Simulation summary

Task: estimate the LDA result for ZrHfCo4Si4 (space group Cmmm, orthorhombic) (+6.75% shear strain between [001] and [100]).
Answer: average DOS within approximately ±0.2 eV of the Fermi level 0.533 states/eV per atom

Q: What does PBEsol give for fluorite-type CoSi2 (space group Fm-3m) (+1% biaxial strain in the (001) plane, other dimensions held)?
A: The average DOS within approximately ±0.2 eV of the Fermi level is 0.350 states/eV per atom, the ⟨vF⟩ is 7.391 10⁵ m/s, the strain-induced change in total energy is 3.105 meV/atom and the average of the two in-plane principal stresses (tension taken as positive) is 4.034 GPa.

Q: What does PBEsol give for Ge (germanium) (space group Ia-3, cubic) (-1% biaxial strain in the (111) plane)?
A: The average DOS within approximately ±0.2 eV of the Fermi level is 0.205 states/eV per atom, the strain-induced change in total energy is 1.809 meV/atom and the average of the two in-plane principal stresses (tension taken as positive) is -1.341 GPa.

Task: estimate the PBE result for NbWO4 (space group Cmmm, orthorhombic) (at 4 GPa).
Answer: average DOS within approximately ±0.2 eV of the Fermi level 0.510 states/eV per atom

Task: estimate the r2SCAN result for bcc indium.
Answer: average DOS within approximately ±0.2 eV of the Fermi level 0.443 states/eV per atom, ⟨vF⟩ 15.98 10⁵ m/s, elastic tensor component C11 37.16 GPa, elastic tensor component C12 43.09 GPa and elastic tensor component C44 7.49 GPa

Task: estimate the PBE result for AlGa2AsSb2 (space group I-4m2, tetragonal) (remark: doubtful: the k-mesh, or the interpolation on it, may be too coarse).
Answer: average DOS within approximately ±0.2 eV of the Fermi level 0.360 states/eV per atom

Q: What does LDA (VWN) give for WMo2 (space group P-3m1) (+3% uniaxial strain along [0001])?
A: The average DOS within approximately ±0.2 eV of the Fermi level is 0.577 states/eV per atom and the ⟨vF⟩ is 7.429 10⁵ m/s.

Q: What does LDA give for PbFe4Si3 (space group R3, rhombohedral) (on the lattice of Fe4GeSi3)?
A: The average DOS within approximately ±0.2 eV of the Fermi level is 0.958 states/eV per atom.

Task: estimate the LDA result for VHfSe4 (space group P2/m, monoclinic) (on the lattice of HfTaSe4).
Answer: average DOS within approximately ±0.2 eV of the Fermi level 0.563 states/eV per atom, degree of spin polarisation around EF 62.70 % and largest atomic spin magnetic moment 1.003 μB

Q: What does PBEsol give for CrMoNb3N5 (space group P3m1, trigonal) (at 6 GPa)?
A: The average DOS within approximately ±0.2 eV of the Fermi level is 0.436 states/eV per atom.

Task: estimate the r2SCAN result for CuGeSb2S5 (space group P3m1, trigonal).
Answer: average DOS within approximately ±0.2 eV of the Fermi level 0.460 states/eV per atom

Task: estimate the r2SCAN result for Ni3Pd3CoMn (space group P-4m2, tetragonal).
Answer: average DOS within approximately ±0.2 eV of the Fermi level 0.686 states/eV per atom, degree of spin polarisation around EF -61.54 % and largest atomic spin magnetic moment 4.016 μB

Q: What does PBE give for tetrataenite (FeNi) (started as P4/mmm)?
A: The average DOS within approximately ±0.2 eV of the Fermi level is 0.617 states/eV per atom, the ⟨vF⟩ is 4.727 10⁵ m/s, the degree of spin polarisation around EF is -28.27 % and the largest atomic spin magnetic moment is 2.561 μB.
Experimentally, Fe0.5Ni0.5 (alloy, Fm-3m) has an ordered moment of 2.54 μB (single crystal, for Fe, 300 K, disordered, neutron scattering).

Q: What does PBEsol give for PbPtMg2 (space group P6_3/mmc, hexagonal) (at 1 GPa)?
A: The average DOS within approximately ±0.2 eV of the Fermi level is 0.191 states/eV per atom.

Task: estimate the revPBE result for NiMnBa2O6 (space group P4/mmm, tetragonal) (-0.5% uniaxial strain along [110]).
Answer: average DOS within approximately ±0.2 eV of the Fermi level 0.976 states/eV per atom, degree of spin polarisation around EF -2.31 % and largest atomic spin magnetic moment 2.430 μB

Task: estimate the r2SCAN result for MoTa3 (space group P2/m, monoclinic) (on the lattice of W3Mo).
Answer: average DOS within approximately ±0.2 eV of the Fermi level 0.896 states/eV per atom

Q: What does PBE give for WMoCo6 (space group P4/mmm)?
A: The average DOS within approximately ±0.2 eV of the Fermi level is 0.677 states/eV per atom, the degree of spin polarisation around EF is -16.55 % and the largest atomic spin magnetic moment is 0.341 μB.

Q: What does PBEsol give for FeAl (space group Pm-3m) (+1.6% biaxial strain in the (001) plane, other dimensions held)?
A: The average DOS within approximately ±0.2 eV of the Fermi level is 1.153 states/eV per atom, the ⟨vF⟩ is 2.951 10⁵ m/s, the degree of spin polarisation around EF is -76.33 % and the largest atomic spin magnetic moment is 0.771 μB.
Experiment gives unstrained FeAl (Pm-3m) an ordered moment of 0 μB (for Fe).

Task: estimate the MS2 result for Bi3Mg2Ba3 (space group P-4m2, tetragonal) (on the lattice of Ba3La2Bi3).
Answer: average DOS within approximately ±0.2 eV of the Fermi level 0.505 states/eV per atom

Task: estimate the LDA result for SnMn3C (space group Pm-3m, cubic) (+2% biaxial strain in the (001) plane, other dimensions held).
Answer: average DOS within approximately ±0.2 eV of the Fermi level 0.922 states/eV per atom, degree of spin polarisation around EF -29.21 % and largest atomic spin magnetic moment 1.093 μB
When SnMn3C (Pm-3m) is measured, the ordered moment is 2.3 μB (for Mn, give or take 0.1, the larger of two different Mn moments, at 6 K, by neutron diffraction, on a powder).

Task: estimate the AM05 result for AlNaTe2 (space group Amm2, orthorhombic) (on the lattice of AgAlTe2).
Answer: average DOS within approximately ±0.2 eV of the Fermi level 0.451 states/eV per atom and ⟨vF⟩ 4.796 10⁵ m/s

Q: What does LDA give for VPtHfTe6 (space group P3m1, trigonal)?
A: The average DOS within approximately ±0.2 eV of the Fermi level is 0.514 states/eV per atom, the degree of spin polarisation around EF is 50.95 % and the largest atomic spin magnetic moment is 1.462 μB.

Task: estimate the PBEsol result for TiCa3CAs2 (space group P-6m2, hexagonal).
Answer: average DOS within approximately ±0.2 eV of the Fermi level 0.566 states/eV per atom, degree of spin polarisation around EF 7.00 % and largest atomic spin magnetic moment 0.659 μB

Task: estimate the SCAN result for RhMo7 (space group Amm2, orthorhombic).
Answer: average DOS within approximately ±0.2 eV of the Fermi level 0.909 states/eV per atom